1. InAg5AsO6 (P312): DFT-PBEsol formation energy -0.7 eV per atom
2. SnBiSbS4 (I-4m2): PET-OMAD-S (machine-learned potential) formation energy -0.3 eV per atom
3. Bi6Cd4ICl (C2): DFT-r2SCAN mean distance from the Bi site to its 2 nearest neighbours 2.922 Å
4. Ta2Ag (I4/mcm): DFT-PBE (remark: without LO-TO splitting) highest zone-center phonon frequency 315 cm⁻¹
5. ZrHfS2TeSe (Pm), biaxial ε∥ = -2.4%, (001) plane: PBE+D3(BJ) longest distance from S to its first shell of neighbours 2.555 Å, strain normal to the (001) plane 1.152 %
6. MgIr3N (Pm-3m): DFT-PBE density 14.84 g/cm³, mean distance to the nearest neighbour 2.219 Å, lattice constant a 4.098 Å, mean distance from the Mg site to its 12 nearest neighbours 2.898 Å
7. hafnium germanate (Cmmm): DFT (LDA) (remark: without LO-TO splitting) highest zone-center phonon frequency 821 cm⁻¹
8. delafossite copper indium oxide, biaxial ε∥ = -0.8%, (11-20) plane: DFT-PBEsol lattice constant c 17.17 Å, density 6.429 g/cm³, mean distance to the nearest neighbour 1.904 Å, shortest distance from In to its first shell of neighbours 2.171 Å, longest distance from In to its first shell of neighbours 2.184 Å, strain normal to the (11-20) plane 0.852 % [measured: unstrained CuInO2 (delafossite, R-3m): a = 3.292, c = 17.388 Å]
9. chlorargyrite (silver(I) chloride), initial structure: rock salt: GW (G0W0 from PBE) calculated band gap 2.4 eV [measured: band gap 3.0 eV]
10. In2CuSn (P3m1): DFT-PBEsol density of states within about 0.2 eV of the Fermi level 0.481 states/eV per atom, mean Fermi velocity 8.705 10⁵ m/s
11. cotunnite-type CaH2 (Pnma): DFT-r2SCAN calculated band gap 3.5 eV
12. Zn2CuMgO4 (P-42m): DFT-PBE volume 12 Å³ per atom